Simulation summary

compound & symmetry & system & measured & theory & remark & computed smallest direct gap [eV] \\
\hline
PtSnS4 & - & 2D sheet & - & rSCAN & - & 1.941 \\
zinc-blende Si0.5Ge0.5 & No. 216 & - & - & HSEsol & - & 2.191 \\
TiSi3C4 & No. 160 & - & - & RPBE & - & 1.562 \\
ordered Rb2K0.5Na0.5AuO & No. 123 & -4.5% biaxial strain in the (001) plane, other dimensions held & - & HSE03 & doubtful: the step to a band edge, which was taken from another method's bands, may not hold here & 1.033 \\
ordered Hg0.5Zn0.5Cl2 & - & 2D sheet, +3% uniaxial strain in its plane, at right angles to a shortest lattice vector & - & PBE & - & 2.624 \\
cubic strontium titanium oxide & No. 221 & +1.6% biaxial strain in the (001) plane & unstrained SrTiO3 (Pm-3m): smallest direct gap 3.85 eV (spectroscopic ellipsometry at room temperature) & PBE+U & - & 2.534 \\
CdZn3O4 & Amm2 & on the lattice of MgZn3O4 & CdZn3O4 (alloy, P63mc): band gap 2.46 eV (film, near-band-edge luminescence) & HSE06@PBE & - & 1.985 \\
ordered BaZr0.5Hf0.5O3 & No. 225 & - & - & PBEsol & - & 3.372 \\
gold monobromide (AuBr) & No. 138 & -1.6% biaxial strain in the (001) plane & - & PBE0@PBE & - & 3.067 \\
LiPS3 & No. 12 & - & - & HSE06@PBE & - & 3.178 \\
Ge3Sn3N8 & Pm & - & - & HSE06@PBE & - & 1.685 \\
ordered Mg0.5Cd0.5S0.5Se0.5 & No. 156 & +1.2% uniaxial strain along [11-20] & - & PBE0@PBE & - & 3.328 \\
Ga2Al5As7 & C2 & +3% biaxial strain in the (100) plane, other dimensions held & - & PBE0@PBE & - & 2.274 \\
Te2MoO9 & No. 164 & - & - & PBE & doubtful: the gap is so narrow that the bands may be crossed or inverted & 0.432 \\
Ti4N4SO & No. 8 & - & - & HSEsol & - & 2.951 \\
scandium orthophosphate (ScPO4) & No. 82 & +2.4% biaxial strain in the (001) plane, other dimensions held & - & r²SCAN & - & 5.524 \\
alpha-quartz silicon dioxide & No. 154 & -1% biaxial strain in the (0001) plane & unstrained SiO2 (P42/mnm): optical gap 8.75 eV (single crystal, 290 K, optical absorption threshold) & PBE & - & 6.005 \\
ordered K0.5Li0.5TaO3 & No. 155 & at 1.5 GPa & - & PBE & - & 2.548 \\
diphosphorus triselenide (P2Se3) & No. 166 & - & - & PBE+D3(BJ) & doubtful: the gap is so narrow that the bands may be crossed or inverted & 0.176 \\
arsenic sulfoiodide (AsSI) & No. 62 & +1% biaxial strain in the (001) plane & - & PBE0@PBE & - & 2.946 \\
Mg2AsI & No. 160 & -3% uniaxial strain along [11-20] & - & LDA & - & 0.334 \\
VTaSc2O8 & No. 82 & +3% biaxial strain in the (001) plane & - & r²SCAN & - & 2.807 \\
GST-124 (GeSb2Te4) & - & 2D sheet & - & PBE & - & 0.536 \\
rhombohedral indium sesquioxide & - & - & In2O3 (Ia-3): band gap 2.6 eV & r2SCAN+D3(BJ) & - & 1.601 \\